Simulation summary

Crystal  Symmetry  System  Method  Remark  Result  experimental value
NaCd$_{4}$As$_{3}$  R$\bar{3}$m  point defect Ga$_\text{Cd}$ (4-fold site), substituted fraction x = 1/16  DFT-PBEsol  -  substitution energy 0.15 eV  -
RuRh$_{2}$NiAl$_{4}$  Amm2  neutral point defect V$_\text{Al}$ (site 1 of 2), 32-atom supercell, referenced to the pure elements  hybrid DFT (HSE06)  doubtful: it includes the strain energy of another functional's geometry  formation energy 3.08 eV  -
TiNbMnRu  P4mm  (110) surface, 19.3 Å thick  PET-OMat-S (machine-learned potential)  -  surface energy 2.45 J/m2  -
Ni3Pd3InSn  Pm  -  DFT (r2SCAN)  -  density 10.48 g/cm³; mean distance to the nearest neighbour 2.648 Å; lattice constant a 5.490 Å; lattice constant b 4.393 Å; lattice constant c 5.513 Å; β of the conventional cell 119.7 °  -
Ba2SrAu3Zn6Ga3  Fmm2  -  hybrid DFT (HSE06)  -  density of states within about 0.4 eV of the Fermi level 0.405 states/eV per atom  -
hexagonal ditantalum nitride  P$\bar{3}$1m  -  mBEEF  doubtful: it includes the strain energy of another functional's geometry  formation energy -0.88 eV/atom  formation enthalpy = -270.7 kJ/mol (298.15 K, combustion bomb calorimetry)
In$_{5}$Ga$_{3}$P$_{6}$As$_{2}$  Pm  neutral point defect Ga$_\text{In}$ (site 2 of 5), 32-atom supercell, referenced to the pure elements  DFT (r2SCAN)  -  formation energy -0.12 eV  -
rock-salt GaN  Fm-3m  Hf substituting for Ga, 1 in 27  hybrid DFT (HSE06)  doubtful: it includes the strain energy of another functional's geometry  substitution energy -2.77 eV  -
La2NiRuO6  P21/c  -  HISS  -  largest spin moment on one atom 1.762 μB  -
Co$_{2}$NiAg  P4mm  -  GAM  -  density of states within about 0.2 eV of the Fermi level 1.012 states/eV per atom; mean Fermi velocity 2.863 10⁵ m/s; spin polarisation near the Fermi level -72.02 %; largest spin moment on one atom 1.853 μB  -
H$_{3}$OBr  R3m  nanosheet, 1-layer-thick film  HSEsol  doubtful  ionization energy 8.58 eV  -
monocalcium aluminate  P2$_{1}$/m  -  SCAN+rVV10  -  computed widest gap near the Fermi level 5.583 eV; computed gap between filled and empty levels 5.583 eV  -
Li$_{4}$Be$_{2}$SnGe  P$\bar{4}$m2  -  hybrid DFT (HSE06)  -  density 3.670 g/cm³; mean distance to the nearest neighbour 2.563 Å; mean distance from Sn to its 8 nearest neighbours 2.643 Å; mean distance from Ge to its 8 nearest neighbours 2.544 Å  -
La$_{2}$SeS  P4/mmm  -  r²SCAN+D3(BJ)-ATM  -  density of states within about 0.4 eV of the Fermi level 0.518 states/eV per atom; energy of mixing from LaS and LaSe in the Fm-3m structure 19.76 meV/atom  -
Zr2Ni2GeSb  I-42d  (110) surface, 4.2 Å film  DFT-PBEsol  -  density of states within about 0.2 eV of the Fermi level 1.074 states/eV per atom  -
magnesium orthosilicate  Cmc2$_{1}$  point defect As$_\text{Si}$, substituted fraction x = 1/6  hybrid DFT (HSE06)  -  lattice constant a 2.804 Å; lattice constant b 9.457 Å; lattice constant c 9.396 Å; mean distance from the doped site to its 6 nearest neighbours 1.980 Å; change in volume per atom 2.955 %  -
VMn$_{2}$Al$_{5}$  I4/mmm  neutral point defect v$_\text{V}$, 32-atom host supercell  PBEsol+DMFT  -  largest lasting moment of a d shell in the paramagnet 2.548 μB; largest instantaneous moment of a d shell 2.950 μB  -
PbMn$_{2}$Cl$_{6}$  P$\bar{3}$1m  -  DFT-PBEsol  without LO-TO splitting  highest zone-center phonon frequency 255 cm-1  -
MoCo$_{3}$Si$_{5}$  I$\bar{4}$m2  point defect Ru$_\text{Co}$ (next to 8 Si), substituted fraction x = 1/12  hybrid DFT (HSE06)  -  substitution energy 0.00 eV  -
triclinic copper(II) tungstate  P$\bar{1}$  -  DFT-PBEsol  not the ground state  density of states within about 0.4 eV of the Fermi level 0.209 states/eV per atom; spin polarisation near the Fermi level -23.65 %; largest spin moment on one atom 0.607 μB  ordered moment = 0.67 μB (for Cu)
Sr$_{2}$Au$_{3}$Ga$_{6}$  P$\bar{6}$2m  (10$\bar{1}$0) surface, 20.3 Å thick  AM05  doubtful: it includes the strain energy of another functional's geometry  surface energy 0.92 J/m2  -
rock-salt lutetium monosulfide  -  point defect Cl$_\text{S}$, 12.5% Cl doping  hybrid DFT (HSE06)  doubtful: the k-mesh, or the interpolation on it, may be too coarse  density of states within about 0.4 eV of the Fermi level 0.357 states/eV per atom  -
BaGeAs2  I-42d  (110) surface, 10.5 Å film  hybrid DFT (HSE06)  -  surface energy 0.40 J/m2  -
CuPS  Pnma  (010) surface, 3.5 Å film  DFT (r2SCAN)  -  computed smallest direct gap 1.341 eV  -
HfNi3Zn2  P-3m1  (10-10) surface, 3.6 Å film  hybrid DFT (HSE06)  -  work function 3.44 eV  -
NiZn2Al6  P31m  neutral Zn vacancy, 27-atom cell  DFT-PBEsol  -  density of states within about 0.4 eV of the Fermi level 0.375 states/eV per atom  -
orthorhombic TiPd martensite  -  point defect Hf$_\text{Ti}$, substituted fraction x = 1/16  DFT-PBEsol  -  substitution energy -0.10 eV  -
Ba$_{2}$Ca$_{2}$Cd$_{2}$AsPBi$_{2}$  Cm  -  GLLB-SC  -  mean electron effective mass 0.10 m_e  -
Mg$_{4}$CdZnSe$_{6}$  P2/m  neutral point defect V$_\text{Se}$ (site 2 of 4), 48-atom host supercell  DFT (r2SCAN)  -  mean outward shift of the defect site's first shell of neighbours -0.128 Å; largest shift of a host atom 1.556 Å  -
TiP$_{2}$O$_{6}$F$_{2}$  P$\bar{3}$  -  HSEsol  -  computed band gap 4.59 eV  -
SrAg2Al3  P6/mmm  -  DFT (r2SCAN)  -  density of states within about 0.4 eV of the Fermi level 0.260 states/eV per atom  -
Ba$_{6}$SSe$_{3}$Te$_{2}$  C2/m  neutral point defect Ba$_\text{i}$, 36-atom supercell, referenced to the pure elements  MACE-MPA-0 (machine-learned potential)  -  formation energy 2.16 eV  -